According to r²SCAN, Sc5Co2Te (Fmmm) has a unit-cell parameter a of 9.665 Å, a b-axis lattice constant of 9.668 Å and a lattice constant c of 13.60 Å. At the r²SCAN level, potassium manganese trichloride(1 0 0) (P4/mbm) (slab thickness = 10.3 Å) (remark: not the ground state) shows an IP of 5.90 eV. At the r²SCAN level, Sn₃Se₄(1 1 0) (C2/m) (slab thickness = 11.5 Å) shows an IP of 4.97 eV. At the PBEsol level, In₂Al₂AsSb₃ (P1) (remark: doubtful: the gap is so narrow that the bands may be crossed or inverted) shows a calculated electronic band gap of 0.14 eV. According to HISS+SOC, ordered PbSe₀.₅Te₀.₅(1 0 0) (I4₁/amd) (slab thickness = 9.4 Å) has a calculated electronic band gap of 0.33 eV. When bulk PbSe0.5Te0.5 (alloy, Fm-3m) is measured, the band gap is 0.3 eV (300 K, optical gap). At the LDA level, the (10-11) surface of ilmenite-type ZnGeO3 (R-3) (12.4 Å film) shows an EA of 5.31 eV. At the r²SCAN+D3(BJ) level, the neutral copper vacancy (VCu) in MgCu₂GeSe₄ (I4̄2m) (32-atom cell, chemical potentials of the pure elements) shows an E_f of 0.45 eV. At the TM level, Si₈CGe₇ (Pm) shows a density of states within about 0.4 eV of the Fermi energy of 0.076 states/eV per atom. At the r²SCAN+D3(BJ) level, a nanosheet of NbV₃Te₈ (R3̄m) (2-layer stack) shows a mean NN distance of 2.709 Å, a thickness between the outermost atoms of 10.50 Å and a mean layer spacing of 6.891 Å. According to r²SCAN, Nb₆Cr₇(101̄1) (R3̄m) (slab thickness = 4.2 Å) has a work function φ of 3.64 eV. At the r²SCAN level, the neutral phosphorus vacancy (VP) in CaFeIrP₂ (I4̄m2) (25-atom cell, chemical potentials of the pure elements) shows an E_f of 2.85 eV. At the r²SCAN level, SrCa3MgIn3 (R3m) shows a density of states within about 0.4 eV of the Fermi energy of 0.495 states/eV per atom, a Voigt–Reuss–Hill shear modulus of 20.97 GPa, a Hill-averaged Young's modulus of 52.01 GPa, a ΔH_mix relative to Sr₄MgIn₃ (R3̄m) and Ca₄MgIn₃ (R3̄m) of 5.382 meV per atom, a polycrystalline Poisson's ratio ν (Hill average) of 0.240 and an isotropic aggregate V_P of 3.921 km/s. According to DD-RSH-CAM, chalcopyrite copper gallium disulfide has a calculated largest energy gap near the Fermi level of 2.713 eV and a calculated occupied-unoccupied gap of 2.713 eV. Experiment gives it a band gap of 2.43 eV (chalcopyrite, direct). According to r²SCAN, the (110) surface of ZrAu2Ga (Fm-3m) (4.6 Å film) has a mean NN distance of 2.796 Å, a slab thickness between the outermost nuclei of 2.818 Å and a minimum distance between any two atoms of 2.737 Å. According to PBEsol, Ba₆Ni₂SiO₇ (P1) (intermediate defect pair) has a total spin moment m_s of the cell of 6 μB and a maximum local spin moment of 1.234 μB. According to PET-OMat-S (machine-learned potential), Zr2VCu3 (R-3m) has an elastic stiffness c44 of 23.07 GPa, a maximum phonon frequency at Γ (simulation cell) of 282.0 1/cm, a polycrystalline Poisson's ratio ν (Hill average) of 0.387, an isotropic aggregate V_P of 4.604 km/s, a transverse sound velocity v_t of the polycrystalline aggregate of 1.976 km/s and a Debye temperature from elastic constants of 266.0 K. According to HSE06, Ag₅Cu₄(101̄0) (P3̄m1) (slab thickness = 9.6 Å) has a calculated electronic band gap of 0.00 eV. At the MACE-MPA-0 (machine-learned potential) level, Cd₃Zn₂HgO₆ (C2/m) (remark: doubtful: the cell and its end members may not have kept one structure) shows a ΔH_mix relative to CdHgO₂ (R3̄m) and CdZnO₂ (R3̄m) of 68.95 meV per atom. At the LDA (VWN) level, ruthenium at the cobalt position (RuCo) (next to 4 Co and 8 Pt) in Co₂Pt₂PdNi (P4mm) (25% Ru substitution) shows a density of states within about 0.4 eV of the Fermi energy of 1.368 states/eV per atom, a spin polarisation of the electronic states near the Fermi level of -33.32 %, a total spin moment m_s of the cell of 7.724 μB and a maximum local spin moment of 1.827 μB. According to LDA, the neutral barium vacancy (VBa) in Ba₂Pd₃AgIn₄ (C222) (periodic cell with 30 atoms) has a density of states within about 0.4 eV of the Fermi energy of 0.553 states/eV per atom. According to r²SCAN+SOC, YHf₂N₃ (P3̄m1) has a volume per atom of 12.4 A^3/atom. According to rVV10, Sn substituting for Hf in 1T-HfTe2 (P-3m1) (1 in 9) has a ΔE_sub of 2.30 eV. According to DD-PBE0, arsenic at the gallium position (AsGa) in chalcopyrite copper gallium selenide (1/8 substitution) has a calculated largest energy gap near the Fermi level of 0.894 eV and a calculated occupied-unoccupied gap of 0.894 eV. When undoped CuGaSe2 (I-42d) is measured, the band gap is 1.6 eV. According to rVV10, NbSe2IBr (P-1) has a volume per atom of 28.6 A^3/atom.